Simulation summary

compound	symmetry	case	functional	volume [Å³ per atom]	measured
LuYAl2O6	Pmma	Pmma order with 33% unlike pairs	DFT (PBEsol)	10.0	-
ScAlO₃	R32, no. 155	-2.4% uniaxial strain along [0001]	DFT (PBE)	10.2	unstrained ScAlO3 (Pnma): volume = 9.30 Å³/atom (293 K, diffraction)
TiHf₂NbC₄	C2/m, no. 12	+0.8% biaxial strain in the (100) plane	DFT (PBEsol)	11.5	-
Na₂I₃	R3̄c, no. 167	at 8 GPa	MACE-MPA-0 (machine-learned potential)	27.9	-
MgZn₂O₃	C222, no. 21	-	AM05	12.0	-
ordered Ge₀.₇Si₀.₃	R3m, no. 160	+3% biaxial strain in the (0001) plane	PET-MAD-S 1.6 (machine-learned potential)	23.0	-
SnGe₂O₆	C2, no. 5	P1 order with 33% unlike pairs	MACE-MPA-0 (machine-learned potential)	15.7	-
ordered Mg₀.₂Zn₀.₈S	R3m, no. 160	+0.5% biaxial strain in the (0001) plane	MACE-MPA-0 (machine-learned potential)	21.0	-